First-principles data

Within PBEsol, a free-standing 2D crystal of SnZnSSe (+1% in-plane uniaxial strain perpendicular to the shortest lattice vector) is found to have an in-plane lateral strain of -0.281 %.
Within PBE, Ba2HfNbO6 [P4/mmm] is found to have a ΔEf of -3.11 eV atom⁻¹.
Within LDA, Zn2GaSi [Fm-3m] (at 4 GPa) (remark: doubtful: the k-mesh, or the interpolation on it, may be too coarse) is found to have a density of states within about 0.2 eV of the Fermi energy of 0.409 states/eV per atom and a Fermi velocity averaged over the Fermi surface of 10.91 10⁵ m/s.
Within TPSS, Ge3Hf3N8 [P-6, hexagonal] ((0001) in-plane biaxial strain of -3%) is found to have a hole effective mass mh* harmonically averaged over directions of 1.512 mₑ.
Within LDA, ordered Ga0.625Al0.375Se [P3m1, trigonal] is found to have an average electron effective mass of 0.45 mₑ.
Within revPBE, HfWTe8 [P422] (-2.25% biaxial strain in the (001) plane) is found to have a density of states within about 0.2 eV of the Fermi energy of 0.280 states/eV per atom.
Within r2SCAN, ScNiBi [F-43m, cubic] (at the lattice parameters of ScNiSb) is found to have a B0 of 131 GPa.
Pb3ZrTi2S9 [P-3m1] was studied in MACE-MPA-0 (machine-learned potential), where its ΔEf equals -0.84 eV atom⁻¹.
CoAgSnSb [Pmn21, orthorhombic] was studied in AM05 (remark: doubtful: it includes the strain energy of another functional's geometry), where its ΔEf equals 0.10 eV atom⁻¹.
Within PET-OMat-S (machine-learned potential), Tl2InBi3 [P-3m1, trigonal] is found to have a mean atomic volume of 31.5 Å^3/atom.
Within PBE, TiSi2C3 [P3m1, trigonal] is found to have a hole effective mass mh* harmonically averaged over directions of 0.905 mₑ.
TiW [Cmmm, orthorhombic] ((010) in-plane biaxial strain of +3%) was studied in PET-OMAD-S (machine-learned potential), where its mean atomic volume equals 16.0 Å^3/atom.
Na4TeO5 [P-1, triclinic] was studied in PBE (remark: doubtful), where its hole effective mass mh* harmonically averaged over directions equals 7.725 mₑ.
Within HSE06, Sc2InGaS6 [Cm] (+2% biaxial strain in the (001) plane) is found to have a computed bandgap of 2.44 eV.
zirconium chloride [P2/c, monoclinic] was studied in PBE+D3(BJ), where its computed smallest direct gap equals 3.581 eV.
hexagonal moly disilicide was studied in PET-OMAD-S (machine-learned potential), where its arithmetic mean of the Voigt and Reuss shear moduli equals 133.3 GPa, its modulus of elasticity (Hill average) equals 327.6 GPa, its elastic modulus C11 equals 385.4 GPa, its elastic modulus C12 equals 81.39 GPa, its elastic modulus C13 equals 129.3 GPa and its elastic modulus C33 equals 364.1 GPa. Experimentally, MoSi2 (I4/mmm) has a Young's modulus of 407 GPa. Experimentally, MoSi2 (tetragonal, I4/mmm) has a shear modulus of 162.9 GPa (298 K, sample density 5.966 g/cm3, about 95% dense).
cubic dipotassium hexabromoplatinate [Fm-3m, cubic] (+2.4% [110]/[001] shear strain) was studied in PBE0@PBE, where its computed smallest direct gap equals 2.806 eV.
In3Sn2 [Fmmm, orthorhombic] was studied in SevenNet-0 (machine-learned potential) (remark: doubtful: it relaxed to a cell whose proportions differ from the given one's by over 8%; without LO-TO splitting), where its highest phonon wavenumber at q = 0 (without LO–TO splitting) equals 67 cm-1.
Ca4Mn9O17 [C2] was studied in r2SCAN, where its net magnetic moment μ equals 1.23 μB/atom.
B2 ZrOs was studied in PBE, where its density of states within about 0.2 eV of the Fermi energy equals 0.237 states/eV per atom.
Within PBE+U, EuPd2Sb2 [P4/nmm, tetragonal] is found to have a net magnetic moment μ of 0.00 μB/atom.
Within PBE, δ3-molybdenum mononitride ((0001) in-plane biaxial strain of -2%) is found to have an out-of-plane strain ε⊥ for the (0001) orientation of 1.218 %.
Within PBEsol, ordered CdHf0.5Ti0.5O3 [R3, rhombohedral] ((0001) in-plane biaxial strain of +2%) is found to have a mean atomic volume of 12.1 Å^3/atom.
Within MACE-MPA-0 (machine-learned potential), ordered Mg0.5Zn0.5S0.5Se0.5 [P3m1, trigonal] is found to have a mean atomic volume of 23.6 Å^3/atom.
Within PBE, a free-standing 2D crystal of chromium ditelluride (remark: not the ground state) is found to have a net magnetic moment μ of 0.79 μB/atom.
ordered Sn0.5Ge0.25Si0.25O2 [Pm, monoclinic] ((001) in-plane biaxial strain of +1.5%) was studied in r2SCAN+rVV10, where its computed smallest direct gap equals 1.619 eV.
Within AM05, wurtzite aluminium nitride is found to have a hole effective mass mh* harmonically averaged over directions of 0.661 mₑ, an arithmetic mean of the Voigt and Reuss shear moduli of 119.7 GPa, a modulus of elasticity (Hill average) of 299.8 GPa, an elastic modulus C11 of 380.6 GPa and an elastic modulus C12 of 137.3 GPa. In the lab, it shows a shear modulus of 130 GPa (polycrystal, ultrasonic), a Young's modulus of 320 GPa (ceramic), a C11 of 410 GPa (wurtzite, 300 K) and a C12 of 149 GPa.
Within PBE+D3(BJ), L12 NbRu3 ((001) biaxial strain, ε∥ = -2.4%, ε⊥ = 0) (remark: without LO-TO splitting) is found to have a highest phonon wavenumber at q = 0 (without LO–TO splitting) of 246 cm-1.
B4N3P [Cm, monoclinic] was studied in PBE, where its mean atomic volume equals 7.4 Å^3/atom.
Within PBE+D3(BJ), ordered AlSe0.5S0.5 [P-6m2, hexagonal] ((0001) in-plane biaxial strain of +1.6%) is found to have an out-of-plane strain ε⊥ for the (0001) orientation of -0.885 %.
Within PBEsol, ordered In0.5Ga0.5P0.5Sb0.5 [R3m, rhombohedral] ((0001) in-plane biaxial strain of -1.5%) is found to have a strain energy of 4.391 meV atom⁻¹ and a mean in-plane stress σ∥ (positive = tensile) of -1.698 GPa.
ZnSn3O4 [P4mm, tetragonal] was studied in rev-vdW-DF2, where its computed smallest direct gap equals 1.688 eV.